When KHgAs [P63mc, No. 186] (on the lattice of KSnAs) is calculated with DFT-PBEsol, the mean nearest-neighbor separation is 2.806 Å and the mean distance d_avg of the 3 nearest atoms from the Hg site is 2.488 Å.
When ordered Cd0.5Zn0.5GeO2 [Cm, No. 8] is calculated with DFT-PBE (remark: doubtful: it includes the strain energy of another functional's geometry), the enthalpy of formation is -1.1 eV per atom.
We ran rSCAN on ordered Sn0.5Si0.5O2 [C2, No. 5] (+1.6% uniaxial strain along [010]) and found that its calculated band gap is 3.6 eV.
We ran DFT-PBE on Ga4Sb3Bi [P-4m2] (remark: without LO-TO splitting) and found that its highest Γ-point phonon frequency is 208 cm-1.
We ran DFT-PBEsol on SnGeSiN4 [Cm, No. 8] (-0.5% biaxial strain in the (001) plane) and found that its me* is 0.29 mₑ.
When ordered Hf0.6Zr0.4N [C2/m, No. 12] is calculated with DFT-PBE, the DOS near EF (about ±0.2 eV) is 0.331 states/eV per atom.
We ran DFT-PBEsol on SnPtCo2O4 [C2/m] (+0.8% biaxial strain in the (001) plane) and found that its mean atomic volume is 11 Å3/atom.
We ran DFT-r2SCAN on CoNiGeSi [P4mm] (+3% biaxial strain in the (100) plane) and found that its calculated band gap is 0.0 eV.
When AgAuB2C2 [P-3m1, No. 164] (-2% biaxial strain in the (0001) plane) is calculated with rev-vdW-DF2, the calculated band gap is 0.0 eV.
We ran PBEsol+D3(BJ) on ordered AlP0.5As0.5 [Cm, No. 8] (on the lattice of Ga2PAs) and found that its directionally averaged hole effective mass (harmonic mean) is 0.281 mₑ.
We ran DFT-PBE on baddeleyite-type HfO2 (remark: doubtful: it includes the strain energy of another functional's geometry) and found that its enthalpy of formation is -3.5 eV per atom. Experimentally, HfO2 (P21/c) has a formation enthalpy of -1144.7 kJ/mol (monoclinic, 298 K).
We ran DFT-PBEsol on ordered Sn0.25Si0.75C [P3m1, No. 156] (+3% biaxial strain in the (0001) plane, other dimensions held) and found that its calculated direct band gap is 2.615 eV.
We ran DFT-PBEsol on NbW3 [Pm-3m, No. 221] (on the lattice of NbZn3) and found that its mean nearest-neighbor separation is 2.742 Å and its mean distance d_avg of the 12 nearest atoms from the W site is 2.742 Å.
We ran DFT-PBE on YTaO4 [P21, No. 4] and found that its mean atomic volume is 12 Å3/atom. Measurements on YTaO4 (P2/c) find a volume of 12.25 Å³/atom (diffraction).
When Cd2SeS [P-4m2] is calculated with DFT-HSE06, the calculated direct band gap is 1.809 eV.
When HfW2CN2 [P3m1, No. 156] (at 12 GPa) is calculated with DFT-r2SCAN, the a is 3.031 Å, the c lattice constant is 7.863 Å, the mass density is 15.56 g/cm³, the mean nearest-neighbor separation is 2.150 Å, the smallest first-neighbour distance of hafnium is 2.191 Å and the volume change is -3.365 %.
When VTiO4 [Cmmm, No. 65] (on the lattice of GeTiO4) is calculated with DFT (LDA), the net spin moment is 0.2 Bohr magnetons per atom.
We ran r2SCAN+D3(BJ) on TiMoS4 [P-6m2, No. 187] (-3% biaxial strain in the (0001) plane) and found that its mean atomic volume is 18 Å3/atom.
When AgCuS [Cmcm] (at 5 GPa) is calculated with DFT-PBEsol (remark: doubtful), the me* is 0.34 mₑ.
When TiAl3O6 [R3, No. 146] is calculated with DFT-PBEsol, the DOS near EF (about ±0.2 eV) is 0.482 states/eV per atom, the DOS spin polarization near EF is 100 % and the largest atomic spin magnetic moment is 0.860 μB.
When Re3SnS6Se2 [Pm, No. 6] is calculated with PBE+D3(BJ), the mass density is 7.439 g/cm³, the mean nearest-neighbor separation is 2.425 Å, the a is 6.087 Å, the b-axis length is 3.180 Å, the c lattice constant is 11.85 Å and the β angle of the conventional unit cell is 90.76 deg.
When PbSnSTe [C2/m, No. 12] (+1% uniaxial strain along [010]) is calculated with DFT (LDA), the strain energy per atom is 0.528 meV atom⁻¹ and the uniaxial stress (tension positive) is 0.617 GPa.
When Co3NiSi4 [R3, No. 146] is calculated with DFT-PBE, the DOS near EF (about ±0.2 eV) is 0.393 states/eV per atom.
We ran DFT-r2SCAN on ordered Ti0.5Zr0.5O2 [Cmmm, No. 65] (remark: doubtful: it includes the strain energy of another functional's geometry) and found that its enthalpy of formation is -3.5 eV per atom. Experiment gives ZrTiO4 (Pbcn) a formation enthalpy of -2024.1 kJ/mol, or -3.4964 eV/atom (298 K).